With HSE06, as a correction to r²SCAN+rVV10, we obtain for ordered InAs0.875P0.125 (110) (space group F-43m) an ionization energy of the lowest-energy surface (HSE06) of 5.24 eV and an EA (HSE06) of 4.53 eV.
With r²SCAN+rVV10, we obtain for Cu2SeSiTe2 (101) (space group Imm2) a γ_surf of 0.46 J/m².
With DFT (r2SCAN), we obtain for Bi2S2Se (space group Pnma) (no spin) a volume of 27.9 Å^3/atom.
Calculations on Ca3Fe12HgO48Ti16 (space group R3) with r²SCAN+U yield a heat of formation of -2.69 eV atom⁻¹.
With DFT (r2SCAN), we obtain for Cu4Ag (space group I4/m) a rigidity modulus of 41 GPa and a Young's modulus of 112 GPa.
Calculations on ordered In0.5Al0.5N (space group P2_1) with evGW0 yield a calculated electronic band gap of 3.17 eV. In the lab, In0.5Al0.5N (alloy, wurtzite, P63mc) shows an optical gap of 2.56 eV (film, sputtered on sapphire, degenerate n-type 10^20-10^21 cm-3, Burstein-Moss shifted).
With hybrid DFT (HSE06), we obtain for MgSe4SnTl2 (space group I-42m) a calculated min. direct gap of 1.07 eV.
With r²SCAN+rVV10, we obtain for the (010) surface of InBr (space group Cmcm) a γ_surf of 0.20 J/m².
Calculations on LiZr2N3 (space group Immm) with hybrid DFT (HSE06) yield a calculated electronic band gap of 1.60 eV.
With hybrid DFT (HSE06), we obtain for BaIn2Se4 (space group Fddd) a calculated electronic band gap of 2.67 eV. In experiments on BaIn2Se4 (Fddd), the band gap is 2.62 eV (single crystal, 11 K, optical energy gap).
Calculations on AlAsGa2SeTe2 (space group Cm) with r²SCAN+rVV10 yield a volume of 26.8 Å^3/atom.
Calculations on Cl5ErRb2 (space group Pnma) with r²SCAN+rVV10 yield a rigidity modulus of 10 GPa and a Young's modulus of 27 GPa.
With HSE06, as a correction to r²SCAN+rVV10, we obtain for CdCs2Te2 (010) (space group Ibam) a HSE06 ionisation potential (IP) of 4.02 eV and an EA (HSE06) of 1.04 eV.
Calculations on Ni2SmSn2 (space group P4/nmm) with RPBE (remark: +1.69 eV and +1.71 eV on other faces) yield a DFT-RPBE ΔΔE_ads(H − S) of 1.47 eV.
Calculations on BiErO3 (space group Ibca) with hybrid DFT (HSE06) (remark: 4f levels left out) yield a calculated min. direct gap of 3.22 eV and a calculated SOC-corrected band gap of 2.94 eV.
With r²SCAN+rVV10, we obtain for BeC2Y2 (103) (space group I4/mmm) an E_vac − EF of 3.67 eV.